Calculated properties

RPBE predicts that Ta3HfSi4 (Pmmm, no. 47) has a density of states within about 0.2 eV of the Fermi level of 0.409 states/eV per atom.

PBEsol gives Mn2CaAs2 (P-3m1, no. 164) a calculated band gap of 0.00 eV.

RPBE predicts that IrNiCu2 (P4mm) has a density of states within about 0.2 eV of the Fermi level of 1.049 states/eV per atom and a mean Fermi velocity of 2.757 10⁵ m/s.

PET-OMat-S (machine-learned potential) predicts that In2AlSb3 (C2221) has a formation energy of -0.12 eV/atom.

r2SCAN+rVV10 predicts that TiBiO3 (R3m, no. 160) has a density of states within about 0.4 eV of the Fermi level of 0.542 states/eV per atom.

PBE predicts that Sc2Ru3Ni3C2 (P-4m2) (+2% biaxial strain in the (001) plane) has a calculated band gap of 0.00 eV.

PBEsol gives B2NP (P3m1) (+1% uniaxial strain along [1-100], other dimensions held) (remark: without LO-TO splitting) a highest zone-center phonon frequency of 970 cm-1.

PBE+U gives NiNaSi3O8 (P-1, no. 2) a formation energy of -2.67 eV/atom.

r2SCAN predicts that a two-dimensional (2D) nanosheet of TlI (in-plane strain: +3%, biaxial) has a mean distance to the nearest neighbour of 3.257 Å, a height between the outermost atoms of 3.363 Å, a shortest distance from Tl to its first shell of neighbours of 3.257 Å and a longest distance from Tl to its first shell of neighbours of 3.616 Å.

HSE06 predicts that Zn4MgS3Se2 (R3m, no. 160) has a calculated band gap of 2.89 eV.

SevenNet-l3i5 (machine-learned potential) predicts that In4ZnMgO8 (F-43m, no. 216) has a volume of 13.3 Å³/atom.

Experimentally, Mg (P63/mmc) has a volume of 23.79 Å³/atom (diffraction). r2SCAN gives Mg (Fm-3m, no. 225) a volume of 22.6 Å³/atom.